Calculated properties

NaLiBe2P2 [P-3m1] / HSE / computed maximum gap around the Fermi energy: 2.244 eV / computed occupied-unoccupied gap: 2.244 eV
PdGeSe4 [P-1], Ga substituting for Ge, 1 in 6 / HSE06+D3(BJ) / DOS within ~0.4 eV of E_F: 0.192 states/eV per atom
Ba2LaTaO6 [R-3], Sc at the Ta position, 1-in-4 replacement / GGA-PBEsol / substitutional energy: 4.3 eV
HfTa2Nb3N6 [P-6m2] / BEEF-vdW / DOS within ~0.4 eV of E_F: 0.231 states/eV per atom
Mg4Ga2N [I41/amd] / LDA / computed VBM–CBM gap: 0.0 eV
MnGaSn(001) slab [I4/mmm], film 12.2 angstroms in thickness / LDA / magnetic moment: 0.7 Bohr magnetons per atom
PbO2 [I4/m] / GGA-PBEsol / volume: 18 A^3/atom [expt.: PbO2 (P42/mnm): volume 13.87 Å³/atom (diffraction)]
TlF(010) slab [Pmmn], film 4.4 angstroms in thickness / r²SCAN / ionisation energy: 6.4 eV
MnGaAl2 [I4/mmm], (100) surface, 5.6 Å film / r²SCAN / magnetic moment: 0.8 Bohr magnetons per atom
UCu4Al8 [I4/mmm], Fe substituting for Cu, 1 in 8 / MACE-MPA-0 (machine-learned potential) / substitutional energy: -0.4 eV
Y5RuAg4(110) slab [P4/mmm], film 9.9 angstroms in thickness / HSE12s / DOS within ~0.2 eV of E_F: 0.731 states/eV per atom
ordered ZrBr2.5Cl0.5 [Amm2], neutral vacant Cl site, 32-atom supercell / HSE06+D3(BJ) / computed occupied-unoccupied gap: 0.000 eV
FeNi6(10-11) slab [R-3], film 8.2 angstroms in thickness / HLE17 / DOS within ~0.2 eV of E_F: 1.064 states/eV per atom / degree of spin polarisation around E_F: -75.39 % / largest single-site spin moment (m_max): 3.094 μB
Pd2B [Pnnm], Ga at the Pd position, 1-in-16 replacement / HSE / DOS within ~0.4 eV of E_F: 0.189 states/eV per atom
Sb2AsS2 [C2/m], Cr at the Sb position (3-fold site), 1-in-12 replacement / HSE06+D3(BJ) / computed maximum gap around the Fermi energy: 0.556 eV / computed occupied-unoccupied gap: 0.556 eV / M_tot per cell: 3 μB / largest single-site spin moment (m_max): 3.122 μB
Ni2Cu2Al3 [R3m] / HSE / DOS within ~0.2 eV of E_F: 0.353 states/eV per atom
MgScCuZn [F-43m] / GGA-PBEsol / computed VBM–CBM gap: 0.0 eV
Ca2MgSbBi(010) slab [Cmc2_1], film 8.7 angstroms in thickness / r2SCAN+SOC (remark: doubtful: it includes the strain energy of another functional's geometry) / γ_surf: 0.6 J/m²
Rh2Pd7 [P-31m] / OFR2 / DOS within ~0.4 eV of E_F: 1.742 states/eV per atom
Ir6Al2B [Fm-3m], (111) surface, 4.5 Å film / HSE / DOS within ~0.2 eV of E_F: 0.636 states/eV per atom
La2ScGe2(100) slab [P4/mbm], film 14.9 angstroms in thickness / GGA-PBEsol / electron work function: 2.6 eV
LaIn6 [P4/nbm] / r²SCAN / unit cell dimension a: 6.681 Å / unit cell dimension c: 8.582 Å / mass per unit volume: 7.177 g/cm3 / ⟨d_NN⟩: 2.944 Å / separation of the closest pair of atoms: 2.764 Å
ordered Sn0.5Ge0.4375Si0.0625 [P1], Pb at the Sn position (site 3 of 8), 1-in-16 replacement / r²SCAN / unit cell dimension a: 4.321 Å / unit-cell edge length b: 7.514 Å / unit cell dimension c: 14.87 Å / average distance from the dopant site to its 4 nearest neighbors: 2.731 Å / ΔV_atom/V_atom: 0.644 %
Fe5CoGe6 [P2/m], Sn at the Ge position (next to 2 Co and 4 Fe), 1-in-12 replacement / HSE / DOS within ~0.4 eV of E_F: 0.306 states/eV per atom / degree of spin polarisation around E_F: -3.65 % / M_tot per cell: 30.77 μB / largest single-site spin moment (m_max): 2.980 μB